Simulation summary

rVV10 run on C11H17NSe3 in P1 finished: cell volume per atom = 10.3 Å^3/atom
r²SCAN run on ordered Mo₁.₅W₁.₅Si in R32, +2% biaxial strain in the (0001) plane finished: cell volume per atom = 15.0 Å^3/atom
GGA-PBEsol run on CaMnSb2 in P4/nmm finished: cell volume per atom = 24.0 Å^3/atom
r²SCAN run on InRh₂Ti₂ in P4/mbm finished: cell volume per atom = 16.3 Å^3/atom
AM05 run on C₃Si₂ in Imma finished: cell volume per atom = 9.6 Å^3/atom
MS-B86bl run on Li₂HfF₆ (lithium hexafluorohafnate) in P312 finished: cell volume per atom = 12.5 Å^3/atom; vs experimental value: Li2HfF6 (P-31m): volume = 11.06 Å³/atom (293 K, diffraction)
optB88-vdW run on ordered Ti₀.₅Zr₀.₅SeTe in C2/m finished: cell volume per atom = 27.5 Å^3/atom
GFN1-xTB (tight binding) run on alpha-tungsten finished: cell volume per atom = 17.1 Å^3/atom; vs experimental value: volume = 15.85 Å³/atom (diffraction)
LDA+U run on Cs₂F₅Ni in P4/mmm finished: cell volume per atom = 18.9 Å^3/atom
PBE+U run on Mn₂NiO₆Rb₄ in C2/m finished: cell volume per atom = 19.9 Å^3/atom
rVV10 run on Br₆PdTe₂ in P1̄, at 6 GPa finished: cell volume per atom = 27.2 Å^3/atom
HSE run on CoIn₄ in Im3̄m finished: cell volume per atom = 23.6 Å^3/atom
MACE-MPA-0 (machine-learned potential) run on Au₈BiIn₂ in P1̄ (remark: doubtful) finished: cell volume per atom = 20.9 Å^3/atom
r²SCAN run on Pt4NiAg in P4/mmm, spins alternating (001) planes finished: cell volume per atom = 14.9 Å^3/atom
vdW-DF-cx run on HgGaTe2 in I4/mcm finished: cell volume per atom = 26.6 Å^3/atom
GGA-PBEsol run on CdF₄Pb in P4/mmm, at 20 GPa finished: cell volume per atom = 12.7 Å^3/atom
optB88-vdW run on As₄CaLi₂Zr in P4mm, +0.75% biaxial strain in the (110) plane finished: cell volume per atom = 19.7 Å^3/atom
HSE run on F₄Tl₂Zn in I4/mmm finished: cell volume per atom = 17.5 Å^3/atom
r²SCAN run on IrRu₂Ti₃ in I4/mmm, +1.2% biaxial strain in the (001) plane finished: cell volume per atom = 14.8 Å^3/atom
HSE run on O₉P₂Ti₂ in P2₁/c finished: cell volume per atom = 15.5 Å^3/atom; vs experimental value: O9P2Ti2 (P-1): volume = 14.88 Å³/atom (diffraction)
PET-OMat-S (machine-learned potential) run on ordered Sr₀.₅Ca₁.₅ZnNAs in Pm finished: cell volume per atom = 20.9 Å^3/atom
GGA-PBEsol run on La2IrO5 in I4/m, at 2.5 GPa finished: cell volume per atom = 14.1 Å^3/atom
HSE run on Co₂FeGa₃ in P4/mmm (remark: doubtful: the cell isn't fully relaxed) finished: cell volume per atom = 12.9 Å^3/atom
GGA-PBEsol run on Nb3Co4Ag in P3m1 finished: cell volume per atom = 14.0 Å^3/atom